DFT results

formula; symmetry; system; functional; result; experiment
tetragonal AGS; -; biaxially strained by +1.6% in the (100) plane, cell otherwise fixed; DFT-HSE06; "theoretical minimum direct band gap 2.182 eV; directionally averaged hole effective mass (harmonic mean) 0.570 mₑ; energy difference ΔE with respect to the unstrained lattice 4.141 meV atom⁻¹; average in-plane stress (σxx + σyy)/2 (tensile > 0) 2.026 GPa"; unstrained AgGaS2 (I-42d): band gap 2.64 eV (optical absorption edge)
LaTaN2O; Fmmm; started as Fmmm; DFT-HSE06; "theoretical minimum direct band gap 1.646 eV; median photon energy of the optical transitions 6.018 eV"; LaTaN2O (alloy, Imma): band gap 2.0 eV (optical measurement)
Sr2Cu2MgO2Se2; I4/mmm; -; DFT-HSE06; theoretical minimum direct band gap 2.603 eV; -
triclinic C11H12FIN4O3; P1, no. 1; under 2 GPa; r2SCAN+rVV10; theoretical minimum direct band gap 3.126 eV; -
PoBiBr; P3m1; -; r2SCAN+D3(BJ); theoretical minimum direct band gap 0.971 eV; -
GeF2O3S2; P3121; -; HSE06+D3(BJ); theoretical minimum direct band gap 2.160 eV; -
tetragonal MgHF; P4/nmm, no. 129; -; DFT (LDA); theoretical minimum direct band gap 0.947 eV; -
trigonal ordered Ga0.875Al0.125Te0.125Se0.875; P3m1, no. 156; under 4 GPa; MN12-SX; theoretical minimum direct band gap 1.758 eV; -
rhombohedral AlBAs2; R3m, no. 160; -; DFT-HSE06; theoretical minimum direct band gap 1.425 eV; -
rhombohedral SiCl3; R-3, no. 148; [1-100]–[11-20] shear strain: +1.5%; DFT-r2SCAN; theoretical minimum direct band gap 5.825 eV; -
orthorhombic ordered Hf0.75Zr0.25O2; Amm2, no. 38; biaxially strained by +3% in the (001) plane, cell otherwise fixed; GW (G0W0 from HSE06); theoretical minimum direct band gap 6.147 eV; -
monoclinic Al2Te2S3; C2/m, no. 12; same cell size and shape as Ga2Te2S3; HSE06+D3; theoretical minimum direct band gap 1.564 eV; -
monoclinic AgCNS; -; -1% isotropic strain within the (100) plane; DFT-HSE06; theoretical minimum direct band gap 3.805 eV; -
trigonal C6H10O3; P3_2, no. 145; under 6 GPa; GW (G0W0 from HSE06); theoretical minimum direct band gap 8.191 eV; -
triclinic C4Br4S3; P-1, no. 2; -; mTASK; theoretical minimum direct band gap 2.642 eV; -
triclinic C4H5BrClN3; P-1, no. 2; -; HISS; theoretical minimum direct band gap 3.834 eV; -
trigonal InSiO3; P-31m, no. 162; [1-100] axis strained uniaxially by -3%; GW (G0W0 from r2SCAN); theoretical minimum direct band gap 4.510 eV; -
4H-stannic sulfide; -; [11-20] axis strained uniaxially by +2%; DFT-r2SCAN; theoretical minimum direct band gap 1.895 eV; unstrained SnS2 (CdI2 type (C6), P-3m1): smallest direct gap 2.88 eV (direct transition, optical absorption)
rhombohedral PbIn2SnO6 (lead indium tin oxide); R-3, no. 148; under 3 GPa; r2SCANh; theoretical minimum direct band gap 3.056 eV; -
BaSn2O5; C2/m; -; SOGGA; theoretical minimum direct band gap 1.673 eV; -
orthorhombic Sn2BiSbS5; Cmc2_1, no. 36; -; MGGAC; theoretical minimum direct band gap 0.704 eV; -
monoclinic C12H16CdN2O8; C2/m, no. 12; under 4.5 GPa; rVV10; theoretical minimum direct band gap 3.128 eV; -
tetragonal ordered W0.75Mo0.25O3; I4mm, no. 107; -; vdW-DF3-opt1; theoretical minimum direct band gap 0.396 eV; -
LiIn5S4Se4; P-42m; -; DD-RSH-CAM; theoretical minimum direct band gap 2.424 eV; -
monoclinic ordered Zn0.5Cd0.5GePAs; C2, no. 5; -; B1WC; theoretical minimum direct band gap 1.276 eV; -
monoclinic ordered K1.5Na0.5AuAs; Pm, no. 6; under 4 GPa; DFT-HSE06; theoretical minimum direct band gap 1.516 eV; -
monoclinic MgCd2SSe2; Cm, no. 8; -; DFT-PBEsol; theoretical minimum direct band gap 1.249 eV; -
Cd2SnGeS6; R3; on the lattice of Zn2SnGeS6; HSE06+D3(BJ); theoretical minimum direct band gap 1.586 eV; -
monoclinic C6H14Te5; C2, no. 5; under 3 GPa; MS-B86bl; theoretical minimum direct band gap 2.446 eV; -
monoclinic Al2Se3S2; Cm, no. 8; -; DFT (LDA); theoretical minimum direct band gap 2.012 eV; -
triclinic MgAs4O8; P-1, no. 2; -; DFT-HSE06; "theoretical minimum direct band gap 2.891 eV; median photon energy of the optical transitions 8.876 eV"; -
monoclinic La7YO12 (lanthanum yttrium oxide); Pm, no. 6; under 12 GPa; PBE0-1/3; "theoretical minimum direct band gap 5.402 eV; median photon energy of the optical transitions 11.85 eV"; -